First-principles data

At the HSE level, neutral Ge on the Pd site in Ge1 Pd1 Te1 (#198) (supercell size: 24 atoms) shows an electronic DOS in a window of about ±0.4 eV centered on the Fermi energy of 0.274 states/eV per atom.
According to HSE, a vanadium-for-Ca substitution in Ca1 O4 W1 (#88) (site fraction 1/8) has an a of 5.235 angstrom, a cell length c of 11.41 angstrom, a mean dopant-site bond length (CN = 8) of 2.451 angstrom and a lattice volume change on a per-atom basis of -1.006 %.
At the optPBE-vdW level, neutral Ne in an interstitial position in Ge1 Y2 Zn3 (#69) (supercell size: 36 atoms) shows an electronic DOS in a window of about ±0.4 eV centered on the Fermi energy of 0.487 states/eV per atom.
Experiment gives N1 Ti2 (P42/mnm) a formation enthalpy of -397.4 kJ/mol, or -1.373 eV/atom (handbook value quoted as experimental). According to DFT-LDA, N1 Ti2 (#162) (remark: doubtful: it includes the strain energy of another functional's geometry) has a ΔH_f of -1.56 eV per atom.
According to HSE, a (100)-oriented surface of Ge4 Si1 Sn1 (#119) (H-passivated thin film, t = 6.1 Å) has an E_vac − E_VBM of 4.82 eV.
At the PET-MAD-S 1.6 (machine-learned potential) level, a (11-20)-oriented surface of Ir1 K1 S2 (#164) (thickness t = 7.3 Å) shows a specific surface energy of 0.95 J m⁻².
At the MEAM (force field) level, Fe5 Pd7 (#12) shows a compression modulus of 168 GPa.
According to HSE, Al2 Ga1 Sb3 (#9) has a calculated largest spacing between adjacent energy levels near the Fermi level of 1.550 eV and a calculated HOMO-LUMO energy gap ΔE_HL of 1.550 eV.